Calculated properties

Formula & Symmetry & lab value & Method & Volume [Å3/atom] \\
\hline
Ti₃Zn₂N & No. 213 & - & r2SCAN & 13.2 \\
Ni2TiSiO6 & Pna21 & - & r²SCAN+U & 10.4 \\
LiH & F-43m & LiH (Fm-3m): volume 8.45 Å³/atom (diffraction) & r²SCAN+rVV10 & 9.8 \\
Sr₅Nb₅O₁₇ & No. 58 & volume 13.62 Å³/atom (295 K, diffraction) & r2SCAN & 13.7 \\